Calculated properties

| Crystal | Symmetry | experiment | Functional | Result |
|---|---|---|---|---|
| SrGeS2 | Pm | - | r2SCAN | stiffness matrix element C11 77.1 GPa; stiffness matrix element C12 38.3 GPa; stiffness matrix element C13 25.4 GPa; stiffness matrix element C22 80.5 GPa; stiffness matrix element C23 27.0 GPa; stiffness matrix element C33 96.0 GPa |
| hexagonal potassium lithium sulfate | - | C11 57.2 GPa (at room temperature, by ultrasonic measurement, on a single crystal), C12 28.7 GPa (at room temperature, by ultrasonic measurement, on a single crystal), C13 22.4 GPa (at room temperature, by ultrasonic measurement, on a single crystal), C33 67.45 GPa (ultrasonic pulse echo overlap), C44 21.51 GPa (ultrasonic pulse echo overlap) | r2SCAN | stiffness matrix element C11 59.7 GPa; stiffness matrix element C12 28.9 GPa; stiffness matrix element C13 24.4 GPa; stiffness matrix element C33 84.9 GPa; stiffness matrix element C44 22.8 GPa |